Calculated properties

Cd3B2Sn3C2 (space group P-6m2) by PET-OMAD-S (machine-learned potential) → cell volume per atom 17 Å³ per atom
GaAlN$_2$ (space group P4/mmm, tetragonal), (001) plane strained biaxially by +1.6%, remaining dimensions unchanged by SevenNet-0 (machine-learned potential) → ΔE vs. the undeformed cell 8.490 meV atom⁻¹, avg. in-plane stress (+ = tension) 9.044 GPa
AuSbP$_2$O$_7$ (space group C2, monoclinic) by PBE0@PBE → calculated bandgap 4.3 eV
B5P3As2 (space group R3m), +3% uniaxial strain along [0001] by MS2 → calculated bandgap 1.3 eV
lithium metatantalate (LiTaO$_3$) (space group R$\bar{3}$c, rhombohedral) by DFT-PBEsol → cell volume per atom 11 Å³ per atom; vs expt.: LiTaO3 (R3c): volume = 10.57 Å³/atom (293 K, diffraction)
AuHg (space group P6$_3$/mmc, hexagonal) by PET-OMat-S (machine-learned potential) → enthalpy of formation 0.0 eV atom⁻¹
TiNb3Rh6Al2 (space group P-3m1) by PET-OMat-S (machine-learned potential) → cell volume per atom 15 Å³ per atom
In4GaAlAs6 (space group P3m1) by DFT (LDA) → lowest q = 0 optical phonon frequency ν$_{opt}$ (minus sign if imaginary) 30.86 cm^-1
lead zirconate titanate 50/50 (Pb$_2$ZrTiO$_6$) (space group P4/mmm, tetragonal), at 2.5 GPa by PET-OMat-S (machine-learned potential) → cell volume per atom 13 Å³ per atom
SnTiMoSe$_6$ (space group P3m1, trigonal) by rev-vdW-DF2 → volumetric mass density 6.016 g/cm^3, average nearest-neighbor distance 2.614 Å, lattice parameter a 3.590 Å, c-axis lattice parameter 18.20 Å, average distance from the Ti site to its 6 nearest neighbors 2.572 Å
hafnium(IV) telluride (HfTe$_2$) (space group P$\bar{3}$m1, trigonal) by PBE+D3(BJ) → volumetric mass density 8.408 g/cm^3, average nearest-neighbor distance 2.870 Å, lattice parameter a 3.882 Å, c-axis lattice parameter 6.564 Å, average distance from the Hf site to its 6 nearest neighbors 2.870 Å; vs expt.: a = 3.949, c = 6.651 Å (octahedral coordination)
Pd$_6$Ge$_2$Si (space group P$\bar{6}$, hexagonal) by DFT-PBEsol → DOS within ~0.2 eV of E$_F$ 0.222 states/eV per atom
Sn2SbAuTe5 (space group P3m1) by rev-vdW-DF2 → volumetric mass density 7.364 g/cm^3, average nearest-neighbor distance 3.019 Å, lattice parameter a 4.367 Å, c-axis lattice parameter 16.31 Å, average distance from the Sn site to its 6 nearest neighbors 3.133 Å
HfNb$_5$N$_6$ (space group Cmmm, orthorhombic) by DFT-r2SCAN → lattice parameter a 4.406 Å, cell length b 13.40 Å, c-axis lattice parameter 4.433 Å, volumetric mass density 9.227 g/cm^3, average nearest-neighbor distance 2.182 Å
CuPbBi2 (space group P4/mmm) by PET-OMat-S (machine-learned potential) → cell volume per atom 27 Å³ per atom
CaCu5-type LaNi5 (space group P6/mmm) by DFT-PBEsol → magnetic moment per atom 0.1 Bohr magnetons per atom
HfPtSe$_2$Te$_2$, 2D form by DFT-r2SCAN (remark: doubtful) → CBM depth below vacuum 4.6 eV
Nb4AsP3 (space group Cm) by DFT-PBEsol → enthalpy of formation -1.0 eV atom⁻¹
Hf$_4$Si$_3$Ge (space group P2/m, monoclinic), at 10 GPa by DFT-PBEsol → calculated bandgap 0.0 eV
In$_2$NP (space group P3m1, trigonal), uniaxial strain ∥ [1$\bar{1}$00]: +1.6%, transverse dimensions constant by DFT-PBEsol → average nearest-neighbor distance 2.273 Å, d$_{min}$(P–first shell) 2.465 Å, maximum first-shell P–neighbour separation r$_{max}$ 2.561 Å
zinc-blende InP (space group F-43m), +1% biaxial strain in the (001) plane by PET-OMat-S (machine-learned potential) → ΔE vs. the undeformed cell 1.289 meV atom⁻¹, avg. in-plane stress (+ = tension) 0.791 GPa
NiClBr, sheet by DFT-PBEsol (remark: doubtful) → CBM depth below vacuum 5.1 eV
MgZn$_4$Se$_5$ (space group R3m, rhombohedral) by DFT-PBEsol → volumetric mass density 4.884 g/cm^3, average nearest-neighbor distance 2.451 Å, lattice parameter a 4.024 Å, c-axis lattice parameter 49.50 Å, average distance from the Mg site to its 4 nearest neighbors 2.531 Å
TiPtSe2Te2, sheet, +4% uniaxial strain along a shortest lattice vector by DFT-PBEsol → DOS within ~0.2 eV of E$_F$ 0.253 states/eV per atom, ΔE vs. the undeformed cell 7.860 meV atom⁻¹, uniaxial stress as force per unit width (positive for tension) 1.884 N/m